DFT results

- PtHg (P4/mmm): RPBE longitudinal speed of sound 3.11 km/s, transverse speed of sound 1.33 km/s, Debye temperature 168 K; vs experiment: PtHg (phase not stated): Debye temperature = 206 K (from two-phase Hg63Pt37 sample, Mössbauer recoil-free fraction)
- corundum-type Ti2O3 (R-3c): revPBE+D3 longitudinal speed of sound 8.56 km/s, transverse speed of sound 4.35 km/s, Debye temperature 667 K; vs experiment: longitudinal speed of sound = 8.523 km/s (α-Al2O3 type, 300 K, Hill average of single-crystal constants, ultrasonic pulse), transverse speed of sound = 4.529 km/s (α-Al2O3 type, 300 K, Hill average of single-crystal constants, ultrasonic pulse), Debye temperature = 691.7 K (α-Al2O3 type (trigonal), single crystal, 296 K, from elastic constants, from Hill average moduli, ultrasonic pulse)
- 3C-SiC (F-43m): vdW-DF3-opt2 longitudinal speed of sound 12.1 km/s, transverse speed of sound 7.68 km/s, Debye temperature 1140 K; vs experiment: longitudinal speed of sound = 11.2 km/s (cubic), Debye temperature = 1200 K (3C, 300 K); SiC (phase not stated): transverse speed of sound = 7.5 km/s (ceramic, 298 K, hot-pressed)
- diiron arsenide (Fe$_2$As) (P4/nmm): r²SCAN+rVV10 longitudinal speed of sound 4.54 km/s, transverse speed of sound 2.08 km/s, Debye temperature 287 K; vs experiment: Debye temperature = 296 K (polycrystal, calorimetric, low-temperature specific heat)
- corundum-type V2O3 (R-3c): vdW-DF2 longitudinal speed of sound 8.06 km/s, transverse speed of sound 4.33 km/s, Debye temperature 654 K; vs experiment: longitudinal speed of sound = 7.517 km/s (α-Al2O3 type (trigonal), single crystal, 273 K, Hill average, ultrasonic pulse), transverse speed of sound = 4.058 km/s (α-Al2O3 type (trigonal), single crystal, 273 K, Hill average, ultrasonic pulse), Debye temperature = 621.3 K (α-Al2O3 type (trigonal), single crystal, 273 K, from elastic constants, from Hill average moduli, ultrasonic pulse)
- CoGe$_3$La (I4mm): optB88-vdW longitudinal speed of sound 4.73 km/s, transverse speed of sound 2.67 km/s, Debye temperature 331 K
- NaCl-type rubidium bromide: MS2 longitudinal speed of sound 2.64 km/s, transverse speed of sound 1.45 km/s, Debye temperature 134 K; vs experiment: longitudinal speed of sound = 2.58 km/s (298 K), transverse speed of sound = 1.403 km/s (isotropic speed), Debye temperature = 136 K (from elastic constants at 4.2 K)
- fcc rhodium metal: r²SCAN+D4 longitudinal speed of sound 6.41 km/s, transverse speed of sound 3.65 km/s, Debye temperature 504 K; vs experiment: longitudinal speed of sound = 6190 m/s, transverse speed of sound = 3470 m/s, Debye temperature = 500 K (fcc, calorimetric, low-temperature limit)
- α-zirconium (P6$_3$/mmc): optB86b-vdW longitudinal speed of sound 4.63 km/s, transverse speed of sound 2.23 km/s, Debye temperature 262 K; vs experiment: longitudinal speed of sound = 4650 m/s (hexagonal, 298 K), transverse speed of sound = 2250 m/s (hexagonal, 298 K), Debye temperature = 291 K (α (hcp))
- rock salt rubidium chloride: r²SCAN+D3 longitudinal speed of sound 3.22 km/s, transverse speed of sound 1.74 km/s, Debye temperature 166 K; vs experiment: longitudinal speed of sound = 3.07 km/s (rock salt, 298 K, Hill average from single-crystal stiffnesses, ultrasonic pulse), transverse speed of sound = 1.658 km/s (rock salt, 298 K, Hill average of single-crystal elastic constants, ultrasonic pulse), Debye temperature = 165 K (calorimetric, limit T to 0 K)
- AsCNb$_2$ MAX phase: OFR2 longitudinal speed of sound 7.00 km/s, transverse speed of sound 4.02 km/s, Debye temperature 544 K; vs experiment: Debye temperature = 520 K (211 MAX phase, calorimetric)
- LuCo3B2 (P6/mmm): GGA-PBEsol longitudinal speed of sound 6.50 km/s, transverse speed of sound 3.75 km/s, Debye temperature 569 K; vs experiment: Debye temperature = 476 K (calorimetric, specific heat)
- chalcopyrite cadmium tin arsenide (I$\bar{4}$2d): r²SCAN longitudinal speed of sound 4.00 km/s, transverse speed of sound 2.15 km/s, Debye temperature 232 K; vs experiment: transverse speed of sound = 2.06 km/s, Debye temperature = 228 K (chalcopyrite, ceramic, calorimetric, heat capacity)
- lithium molybdate (Li$_2$MoO$_4$) (R$\bar{3}$): vdW-DF3-opt2 longitudinal speed of sound 4.75 km/s, transverse speed of sound 2.37 km/s, Debye temperature 328 K
- CrB-type niobium monoboride: rev-vdW-DF2 longitudinal speed of sound 8.44 km/s, transverse speed of sound 5.17 km/s, Debye temperature 754 K; vs experiment: Debye temperature = 566 K (calorimetric, traces of Nb3B2, low-temperature specific heat)
- gadolinium gallium garnet (Gd$_3$Ga$_5$O$_{12}$): BEEF-vdW longitudinal speed of sound 6.04 km/s, transverse speed of sound 3.36 km/s, Debye temperature 481 K; vs experiment: longitudinal speed of sound = 6.393 km/s (garnet, single crystal, 298 K, Hill average of single-crystal constants, adiabatic, ultrasonic pulse), transverse speed of sound = 3.528 km/s (garnet, single crystal, 293 K, Hill average of single-crystal constants, adiabatic, ultrasonic pulse), Debye temperature = 515 K (garnet, from elastic constants)
- L12 Rh$_3$Zr: RPBE longitudinal speed of sound 5.68 km/s, transverse speed of sound 3.18 km/s, Debye temperature 418 K; vs experiment: Debye temperature = 436 K (calorimetric)
- D03 triiron silicide: r²SCAN longitudinal speed of sound 5.73 km/s, transverse speed of sound 2.60 km/s, Debye temperature 341 K; vs experiment: Debye temperature = 435 K
- hexagonal tungsten carbide (P$\bar{6}$m2): PBE+D3 longitudinal speed of sound 7.11 km/s, transverse speed of sound 4.33 km/s, Debye temperature 651 K; vs experiment: longitudinal speed of sound = 6655 m/s, transverse speed of sound = 4.18 km/s (ultrasonic), Debye temperature = 453 K
- chalcopyrite CuGaSe2 (I-42d): PBE+D3 longitudinal speed of sound 4.39 km/s, transverse speed of sound 2.30 km/s, Debye temperature 271 K; vs experiment: Debye temperature = 275 K (chalcopyrite)
- alpha-Sm (R-3m): LAK longitudinal speed of sound 3.13 km/s, transverse speed of sound 1.83 km/s, Debye temperature 180 K; vs experiment: longitudinal speed of sound = 2.89 km/s, transverse speed of sound = 1.618 km/s (293 K), Debye temperature = 166 K (rhombohedral, mean value)
- Fe$_2$LuO$_4$ (R$\bar{3}$m): BLYP longitudinal speed of sound 5.73 km/s, transverse speed of sound 2.89 km/s, Debye temperature 413 K
- marcasite-type iron diselenide (Pnnm): DFT-LDA longitudinal speed of sound 6.21 km/s, transverse speed of sound 3.79 km/s, Debye temperature 496 K; vs experiment: Debye temperature = 366 K (calorimetric, near 0 K, from T^3 law)
- B$_2$Co$_3$Y (P6/mmm): rev-vdW-DF2 longitudinal speed of sound 7.20 km/s, transverse speed of sound 4.15 km/s, Debye temperature 620 K; vs experiment: Debye temperature = 573 K (calorimetric, specific heat)
- scheelite-type SrMoO4 (I41/a): revPBE longitudinal speed of sound 4.56 km/s, transverse speed of sound 2.48 km/s, Debye temperature 327 K; vs experiment: longitudinal speed of sound = 5.106 km/s (298 K, Hill average from single-crystal elastic constants, ultrasonic pulse), transverse speed of sound = 2.83 km/s (298 K, Hill average from single-crystal elastic constants, ultrasonic pulse), Debye temperature = 252 K (scheelite, from elastic constants)
- rhombohedral Sb (R-3m): r²SCAN+D3 longitudinal speed of sound 3.45 km/s, transverse speed of sound 2.10 km/s, Debye temperature 209 K; vs experiment: longitudinal speed of sound = 3.14 km/s (298 K), transverse speed of sound = 1800 m/s (α-As type), Debye temperature = 200 K (calorimetric, heat capacity Debye fit)
- Al$_{20}$LaV$_2$ (Fd$\bar{3}$m): vdW-DF-cx longitudinal speed of sound 7.19 km/s, transverse speed of sound 4.28 km/s, Debye temperature 552 K; vs experiment: Debye temperature = 430 K (CeCr2Al20-type cubic, powder, calorimetric, heat capacity)
- Al$_5$Co$_2$ (P6$_3$/mmc): revPBE longitudinal speed of sound 7.37 km/s, transverse speed of sound 4.38 km/s, Debye temperature 597 K; vs experiment: Debye temperature = 601 K (single crystal, calorimetric, relaxation calorimetry)
- layered perovskite Sr2RuO4 (I4/mmm): optB86b-vdW longitudinal speed of sound 6.28 km/s, transverse speed of sound 3.34 km/s, Debye temperature 463 K; vs experiment: Debye temperature = 410 K (calorimetric, T^3 term of the specific heat)
- molybdenum (Mo) (Im$\bar{3}$m): vdW-DF2 longitudinal speed of sound 6.19 km/s, transverse speed of sound 3.30 km/s, Debye temperature 428 K; vs experiment: longitudinal speed of sound = 6213 m/s, transverse speed of sound = 3505 m/s, or 3.505 km/s (293 K), Debye temperature = 460 K (calorimetric, low-temperature specific heat)
- A15 Cr$_3$Ir: RPBE longitudinal speed of sound 5.49 km/s, transverse speed of sound 3.07 km/s, Debye temperature 429 K; vs experiment: Debye temperature = 449 K (A15)
- rhombohedral Bi2Te3 (R-3m): BEEF-vdW longitudinal speed of sound 1.87 km/s, transverse speed of sound 1.17 km/s, Debye temperature 101 K; vs experiment: longitudinal speed of sound = 2600 m/s, or 2.6 km/s (bulk reference value), transverse speed of sound = 1.55 km/s (polycrystal, 300 K, resonant ultrasound), Debye temperature = 155 K (rhombohedral)